Within r²SCAN, Al3Nb3C4 (P3m1) (pressure: 5 GPa) is found to have an a of 3.114 Å, a cell length c of 14.59 Å, a density ρ of 5.527 g/cm^3, a mean nearest-neighbor separation of 2.093 Å and a first-shell ⟨d⟩ at the Al site of 2.107 Å. Within GGA-PBEsol, PtNiSi (P63/mmc) is found to have a ΔH_f of -0.55 eV atom⁻¹. Within PET-OMat-S (machine-learned potential), Mn6Pt5Co (Pmmm) (remark: without LO-TO splitting) is found to have a highest phonon wavenumber at q = 0 (without LO–TO splitting) of 273 cm-1. Within PET-MAD-S 1.6 (machine-learned potential), orthorhombic ZnSiN2 (Pna21) is found to have a volume of 10.3 Å^3/atom. Within PET-OMat-S+D3(BJ) (machine-learned potential), In3Ga2AlN6 (P3m1) is found to have a volume of 13.4 Å^3/atom. Within GGA-PBEsol, NbW3CN3 (P3m1) (on the lattice of VW3CN3) is found to have a mean nearest-neighbor separation of 2.142 Å and a Nb-site bond length averaged over the 6 nearest neighbours of 2.200 Å. Within SevenNet-0 (machine-learned potential), tetragonal rutile vanadium dioxide (+2.4% biaxial strain in (001), no Poisson relaxation) is found to have a strain-induced change in total energy of 10.21 meV/atom and an average in-plane stress (tensile positive) of 5.527 GPa. beta-GaAlO3 was studied in MACE-MPA-0 (machine-learned potential), where its volume equals 10.2 Å^3/atom. A freestanding sheet of PbZrBr6 (+1.5% in-plane biaxial strain) was studied in r²SCAN, where its ionization energy equals 7.38 eV. Lu2Ge2O5 (P-3m1) (pressure: 2 GPa) was studied in PBE0@PBE, where its theoretical E_g^dir equals 2.466 eV. La3Co2 (R-3) was studied in LAK, where its density of states within about 0.4 eV of the Fermi energy equals 0.986 states/eV per atom. Ti5Co11 (P4mm) was studied in PET-OMat-S (machine-learned potential), where its ΔH_f equals -0.23 eV atom⁻¹. Within r2SCAN+rVV10, CoPd2NiGe4 (Pm) (remark: doubtful: it includes the strain energy of another functional's geometry) is found to have a ΔH_f of -0.31 eV atom⁻¹. Within rev-vdW-DF2, ZnSnO3 (R3c) (-3.6% biaxial strain in the (0001) plane, other dimensions held) is found to have a harmonic mean of the directional hole effective masses of 1.953 m₀, a strain-induced change in total energy of 40.35 meV/atom and an average in-plane stress (tensile positive) of -17.25 GPa. Within DFT-LDA, SiSn2GeO8 (Cmm2) is found to have an electron effective mass m* of 0.26 m₀. Within PET-OMat-S (machine-learned potential), Li2Be2CTe (P4mm) (remark: doubtful: it relaxed to a cell whose proportions differ from the given one's by over 8%) is found to have a lowest optical phonon frequency at Γ (imaginary shown as negative) of 116.2 cm-1. 6H-silicon carbide (P63mc) (+3% [0001] uniaxial strain) was studied in GGA-PBEsol, where its volume equals 10.7 Å^3/atom. When unstrained SiC (6-layer polytype, P63mc) is measured, the volume is 10.36 Å³/atom (diffraction). Within GGA-PBEsol, Cu2InAlO4 (P-3m1) (+0.8% isotropic strain within the (0001) plane) is found to have a strain-induced change in total energy of 0.862 meV/atom and an average in-plane stress (tensile positive) of 1.776 GPa. Within GGA-PBEsol, K6ZnS4 (P63mc) (+0.75% [11-20] uniaxial strain) is found to have a strain-induced change in total energy of 0.143 meV/atom and a uniaxial stress (+ tensile, − compressive) of 0.253 GPa. Nb2AlC MAX phase (P63/mmc) was studied in GGA-PBE, where its a equals 3.114 Å, its cell length c equals 13.93 Å, its density ρ equals 6.384 g/cm^3 and its mean nearest-neighbor separation equals 2.356 Å. As measured, it has a = 3.106 Å (powder, X-ray diffraction) and a density of 6.34 g/cm³ (polycrystal). Within GGA-PBEsol, Tl2CdGeTe4 (I-42m) (+2% [001] uniaxial strain) is found to have an a of 8.267 Å, a cell length c of 7.115 Å, a density ρ of 7.541 g/cm^3, a mean nearest-neighbor separation of 2.860 Å, a shortest Ge nearest-neighbour distance of 2.629 Å and a longest center-to-vertex distance in the Ge coordination polyhedron of 2.629 Å. Experiment gives unstrained Tl2CdGeTe4 (I-42m) a = 8.383, c = 7.077 Å (175 K, diffraction). A sheet of Bi3SbTe6 (+3% biaxial strain in its plane) was studied in GGA-PBEsol, where its EA equals 4.85 eV. Cs2Au2I3Cl3 (Fmm2) (-2.4% [001] uniaxial strain) was studied in PET-OMAD-S+D3(BJ) (machine-learned potential), where its volume equals 31.8 Å^3/atom. Within PET-OMat-S (machine-learned potential), Ni3Cd4 (C2/m) is found to have a ΔH_f of 0.10 eV atom⁻¹. Within SevenNet-0 (machine-learned potential), IrPt2NiSi4 (Pm) (remark: without LO-TO splitting) is found to have a highest phonon wavenumber at q = 0 (without LO–TO splitting) of 342 cm-1. CuPt-type InAlP2 (-2.4% isotropic strain within the (0001) plane) was studied in GGA-PBEsol, where its a equals 3.913 Å, its cell length c equals 19.95 Å, its density ρ equals 3.837 g/cm^3, its mean nearest-neighbor separation equals 2.389 Å, its shortest Al nearest-neighbour distance equals 2.350 Å and its longest center-to-vertex distance in the Al coordination polyhedron equals 2.383 Å. ScGa2AlO6 (R3) was studied in SevenNet-l3i5+D3(BJ) (machine-learned potential), where its volume equals 9.9 Å^3/atom. cubic Sr2ZnMoO6 (-2% [001] uniaxial strain) was studied in DFT-LDA, where its volume equals 11.8 Å^3/atom. Measurements on unstrained Sr2ZnMoO6 (I4/m) find a volume of 12.46 Å³/atom (diffraction). InGaAl2O6 (R3) (+2% strain along the [0001] axis, no transverse cell relaxation) was studied in r²SCAN, where its strain-induced change in total energy equals 4.304 meV/atom and its uniaxial stress (+ tensile, − compressive) equals 6.995 GPa. CdZn2S3 (P3m1) (-3.6% [1-100] uniaxial strain) was studied in TPSS, where its volume equals 21.4 Å^3/atom. Within PET-OMat-S (machine-learned potential), SrCoCO2 (P4/mmm) is found to have an elastic constant C44 of 7.07 GPa and a Poisson's ratio (Voigt–Reuss–Hill average) of 0.365. Within PBE+D3(BJ), tin monoxide (Pmn21) (+2.25% [001]/[100] shear strain) is found to have a strain-induced change in total energy of 0.701 meV/atom and a shear stress τ of 0.536 GPa.